Simulation summary

With PET-OMAD-S (machine-learned potential), we obtain for PbSnAu₂Li₄ [R3m] (remark: without LO-TO splitting) a highest Γ-point phonon frequency of 337 1/cm. Calculations on cuprous aluminum tetrabromide (CuAlBr₄) [Cmmm] with PET-OMAD-S+D3(BJ) (machine-learned potential) (remark: without LO-TO splitting) yield a highest Γ-point phonon frequency of 340 1/cm. With DFT (PBEsol), we obtain for ZrTa6C7 [R-3m] (remark: without LO-TO splitting) a highest Γ-point phonon frequency of 689 1/cm. Calculations on B1 aluminium nitride (shear strain of +3.6% between the [001] and [110] directions) with DFT (PBEsol) (remark: doubtful: differences from other cells or methods may come from unequal k-meshes, smearings or other settings; without LO-TO splitting) yield a highest Γ-point phonon frequency of 468 1/cm. In experiments on AlN (F-43m), the highest zone-centre phonon is 646 cm⁻¹ (film, infrared spectroscopic ellipsometry). With GFN1-xTB (tight binding), we obtain for SiGe₇ [P4̄3m] (+1.6% biaxial strain parallel to (111)) (remark: without LO-TO splitting) a highest Γ-point phonon frequency of 301 1/cm. Calculations on Si₂GeO₆ [C2] (-1.6% biaxial strain parallel to (010)) with rigid-ion Morse (force field) (remark: without LO-TO splitting) yield a highest Γ-point phonon frequency of 1049 1/cm. With DFT (PBE), we obtain for MoTa [Pm3̄m] (remark: without LO-TO splitting) a highest Γ-point phonon frequency of 221 1/cm. Calculations on Zr₃HfO₈ [Pmm2] with PET-MAD-S 1.6+D3(BJ) (machine-learned potential) (remark: without LO-TO splitting) yield a highest Γ-point phonon frequency of 703 1/cm. Calculations on O3-type sodium thiochromite with vdW-DF-cx (remark: without LO-TO splitting) yield a highest Γ-point phonon frequency of 325 1/cm. With PET-MAD-S 1.6 (machine-learned potential), we obtain for CuPdCs₂F₆ [Fm3̄m] (remark: without LO-TO splitting) a highest Γ-point phonon frequency of 353 1/cm. With r2SCAN meta-GGA, we obtain for magnesium germanium nitride (MgGeN₂) [P3m1] (remark: without LO-TO splitting) a highest Γ-point phonon frequency of 838 1/cm. With PET-OMAD-S (machine-learned potential), we obtain for Cd₃S₂Se [P3̄m1] (remark: without LO-TO splitting) a highest Γ-point phonon frequency of 248 1/cm. With DFT (PBE), we obtain for an atomically thin sheet of cadmium dibromide (CdBr₂) (remark: without LO-TO splitting) a highest Γ-point phonon frequency of 169 1/cm. With SevenNet-l3i5 (machine-learned potential), we obtain for Zn₄ZrSrSi₄ [P4mm] (remark: doubtful: it relaxed to a cell whose proportions differ from the given one's by over 8%; without LO-TO splitting) a highest Γ-point phonon frequency of 380 1/cm. Calculations on magnesium orthostannate (Mg₂SnO₄) [P3̄m1] with DFT (PBEsol) (remark: without LO-TO splitting) yield a highest Γ-point phonon frequency of 719 1/cm. With DFT-LDA, we obtain for cubic gallium mononitride (remark: without LO-TO splitting) a highest Γ-point phonon frequency of 592 1/cm. Measurements on it find a highest zone-centre phonon of 552 cm⁻¹. Calculations on MoAl₂ [Fm3̄m] with DFT (PBEsol) (remark: without LO-TO splitting) yield a highest Γ-point phonon frequency of 282 1/cm. With PET-OMat-S (machine-learned potential), we obtain for B2 nickel monoaluminide (-1.6% biaxial strain parallel to (111)) (remark: without LO-TO splitting) a highest Γ-point phonon frequency of 319 1/cm. Calculations on dimagnesium silicate (Mg₂SiO₄) [P3̄m1] with rigid-ion Morse (force field) (remark: without LO-TO splitting) yield a highest Γ-point phonon frequency of 889 1/cm. When Mg2SiO4 (Fd-3m) is measured, the highest zone-centre phonon is 834 cm⁻¹ (Raman). With SevenNet-0 (machine-learned potential), we obtain for CdPbTe₂ [I4/mcm] (remark: without LO-TO splitting) a highest Γ-point phonon frequency of 141 1/cm. Calculations on Hg₂SSe [R3̄m] with DFT-LDA (remark: without LO-TO splitting) yield a highest Γ-point phonon frequency of 199 1/cm. Calculations on In₃GaO₆ [R3] with DFT (PBEsol) (remark: without LO-TO splitting) yield a highest Γ-point phonon frequency of 608 1/cm. With PET-OMAD-S (machine-learned potential), we obtain for Cd₂Zr [I4/mmm] (remark: without LO-TO splitting) a highest Γ-point phonon frequency of 165 1/cm. With SevenNet-l3i5 (machine-learned potential), we obtain for SnCd₆AlZr₁₀ [P3̄1m] (remark: without LO-TO splitting) a highest Γ-point phonon frequency of 242 1/cm.